CaHg3STe3 (Amm2) by hybrid DFT (HSE06) → effective mass of electrons 0.05 mₑ
C7H13Cl2N (P212121), at 2 GPa by r²SCAN+D3(BJ)-ATM → cell volume per atom 8.3 A^3/atom [experiment: C7H13Cl2N (P212121) at ambient pressure: volume = 9.96 Å³/atom (293 K, diffraction)]
indium scandium gallium arsenide (In2Sc3Ga2As7) (I4mm) by DFT (r2SCAN) → DOS near E_F (about ±0.4 eV) 0.335 states/eV per atom
Mg-La-Ru-Pd compound Mg3La3RuPd2 (P-62m) by HISS+SOC → DOS near E_F (about ±0.2 eV) 0.557 states/eV per atom
Cr-Mn-Pt compound CrMnPt6 (P4/mmm) by TPSS → calculated E_g 0.00 eV
titanium niobium carbide (TiNbC2) (P4/mmm) by DFT (r2SCAN) → DOS near E_F (about ±0.2 eV) 0.306 states/eV per atom, mean Fermi speed 6.748 10⁵ m/s
BaCu2O3 (Cmmm) by DFT (PBEsol) → cell volume per atom 14.7 A^3/atom
Ir-Co-Ag compound IrCo3Ag (R3m) by vdW-DF-cx → net magnetic moment μ 1.04 Bohr magnetons per atom
InGa6As5Sb2 (Imm2) by vdW-DF-cx (remark: doubtful: it includes the strain energy of another functional's geometry) → formation energy -0.23 eV/atom
chalcopyrite copper gallium sulfide (I-42d) by DFT (PBEsol) → crystal density 4.482 g/cm^3, mean nearest-neighbour (NN) spacing 2.276 Å, a 5.283 Å, lattice parameter c 10.48 Å, mean distance between the copper site and the 4 closest atoms 2.270 Å [experiment: density = 4.36 g/cm³ (gallite), a = 5.36 Å (298 K)]
CaCdPH (P63mc) by RS-DDH → calculated smallest valence-to-conduction band gap at the same k-point 2.213 eV
Nb7Cr (I4/mmm) by optB86b-vdW → DOS near E_F (about ±0.2 eV) 1.379 states/eV per atom